Computed values

At the LDA level, Cu incorporated on the Mn sublattice in full-Heusler MnCo2Al (site fraction 1/8) shows an electronic DOS in a window of about ±0.4 eV centered on the Fermi energy of 0.833 states/eV per atom, a spin polarization P close to the Fermi level of 46.89 %, a net μ_spin per cell of 29 μB and a maximum spin magnetic moment on a single atom of 2.577 μB.
At the r²SCAN level, a (11-20)-oriented surface of rhombohedral Cd4S3Te in No. 160 (d_slab = 4.2 Å) shows a surface energy of 0.30 J m⁻².
According to HSE, a (001)-oriented film of Cu2Al (approximately 11 Å thick, with Sn on the outermost Al sites) has a work function φ of 4.52 eV.
At the r2SCAN+rVV10 level, a neutral N vacancy (site 1 of 2) in trigonal Zr8Ga4CN3 in No. 164 (pure-element reservoirs, 48-atom supercell) shows an energy of formation of 4.89 eV.
According to r2SCAN+rVV10, a sheet of MgSnAt4 in C2/m (2 layers) has a CBM depth below vacuum of 3.41 eV.
According to SG4, a (110) film of MgRuGa (about 14 Å thick) has an electronic DOS in a window of about ±0.2 eV centered on the Fermi energy of 0.603 states/eV per atom.
At the HSE level, B19 TiAu in No. 51 shows a theoretical band gap of 0.00 eV.
At the r²SCAN level, Se incorporated on the O sublattice in orthorhombic Cs2Li3GaO4 in No. 72 (site fraction 1/16) shows a theoretical largest energy gap near the Fermi level of 4.045 eV and a theoretical E_LUMO − E_HOMO of 4.045 eV.
At the B3LYP level, a neutral Te vacancy (site 5 of 5) in Mo4Se3Te5 in Pm (24-atom cell) shows a theoretical largest energy gap near the Fermi level of 1.058 eV and a theoretical E_LUMO − E_HOMO of 1.058 eV.
At the r2SCAN+rVV10+SOC level, neutral Se on the Te site (next to 3 W) in orthorhombic WMoSe2Te2 in No. 25 (24-atom simulation cell) shows a theoretical largest energy gap near the Fermi level of 0.773 eV and a theoretical E_LUMO − E_HOMO of 0.773 eV.
At the HSE level, the neutral H interstitial in tetragonal Ba2LaTi2O7 in No. 139 (pure-element reservoirs, 24-atom supercell) (remark: doubtful: it includes the strain energy of another functional's geometry) shows an energy of formation of -0.53 eV.
According to r²SCAN, Au incorporated on the Ag sublattice (site 2 of 3) in tetragonal Ca4MgAg3 in No. 123 (site fraction 1/12) has a substitution energy of -1.02 eV.
According to TASK, Ga incorporated on the Si sublattice in trigonal TaSi2 in No. 153 (site fraction 1/18) has an electronic DOS in a window of about ±0.4 eV centered on the Fermi energy of 0.258 states/eV per atom.
According to r²SCAN, orthorhombic Ti3AlN in No. 63 has an a-axis lattice constant of 3.059 Å, a b lattice parameter of 10.74 Å, a c lattice constant of 8.414 Å, a mass density of 4.436 g/cm³, an average nearest-neighbor distance of 2.208 Å and an average bond length from N to its 6 closest atoms of 2.084 Å.
According to HSE, a (11-20)-oriented surface of rhombohedral Ti2In2N in No. 166 (d_slab = 9.4 Å) has an electronic DOS in a window of about ±0.2 eV centered on the Fermi energy of 0.369 states/eV per atom.
According to HSE, tetragonal BaGaSbF in No. 129 (remark: doubtful: it includes the strain energy of another functional's geometry) has an E_form of -1.84 eV atom⁻¹.
According to rVV10, an ultrathin sheet of rhombohedral InS in No. 166 (number of layers: 1) has a CBM effective mass of 0.23 m_e.
According to r²SCAN, CsF2 in I4/mmm has a K_0 of 22 GPa.
According to PBEsol+DMFT, L12 Fe3Ga has a largest long-lived d-shell local moment in the paramagnetic state of 1.778 μB and a maximum equal-time d-shell moment of 2.324 μB.
According to r²SCAN, neutral Ag on the Sn site (6-fold site) in triclinic AgTlSn2Cl6 in No. 1 (pure-element reservoirs, 30-atom supercell) (remark: doubtful: it includes the strain energy of another functional's geometry) has an energy of formation of 1.72 eV.
At the HLE17 level, monoclinic HfSnS4 in No. 15 shows a CBM effective mass of 0.75 m_e.
At the GGA-PBEsol level, Cr incorporated on the Mo sublattice (next to 3 Se and 3 Te) in a sheet of TaMoSe3Te (site fraction 1/6) (remark: doubtful) shows a theoretical largest energy gap near the Fermi level of 0.597 eV.
At the r²SCAN level, a neutral Si vacancy (5-fold site) in tetragonal YIr2Si2 in No. 129 (30-atom simulation cell) shows an electronic DOS in a window of about ±0.4 eV centered on the Fermi energy of 0.469 states/eV per atom.
According to GGA-PBEsol, a (110)-oriented film of Ti3RhPt2 (~8 Å thick ({110} of the parent tetragonal lattice), outermost Pt replaced by Au) has an electronic DOS in a window of about ±0.2 eV centered on the Fermi energy of 1.285 states/eV per atom.
At the GGA-PBEsol level, the (001) surface of YRu4Sn6 in I-42m (9.8 Å film) shows a work function φ of 4.71 eV.
At the GGA-PBEsol level, trigonal In2GaP2As in No. 164 shows a K_0 of 83 GPa.
According to GGA-PBEsol, EuSe2 in Immm has an electronic DOS in a window of about ±0.4 eV centered on the Fermi energy of 1.652 states/eV per atom, a spin polarization P close to the Fermi level of 86.06 % and a maximum spin magnetic moment on a single atom of 6.287 μB.
According to r²SCAN, hexagonal TiNiGa in No. 189 has an a-axis lattice constant of 6.702 Å, a c lattice constant of 3.157 Å, a mass density of 7.151 g/cm³, an average nearest-neighbor distance of 2.482 Å and a minimum atomic pair distance r_min of 2.404 Å. As measured, it has a = 6.798, c = 3.167 Å (diffraction).
According to sX-LDA, a (100)-oriented surface of monoclinic Sr2InSn in No. 11 (d_slab = 18.7 Å) has an electronic DOS in a window of about ±0.2 eV centered on the Fermi energy of 0.520 states/eV per atom.
At the HISS level, tetragonal Rb2HgO2 in No. 139 (remark: doubtful: the k-points may have missed a band edge, or a crossing of bands) shows a theoretical largest energy gap near the Fermi level of 4.459 eV and a theoretical E_LUMO − E_HOMO of 4.459 eV.
According to r2SCAN+rVV10, a (001)-oriented surface of tetragonal CrPd4 in No. 87 (d_slab = 5.8 Å) (remark: not the ground state) has a total magnetic moment per atom of 0.70 μ_B/atom.
At the N12-SX level, a (110)-oriented surface of cubic Cs2CrF6 in No. 225 (d_slab = 9.4 Å) shows a CBM depth below vacuum of 5.45 eV.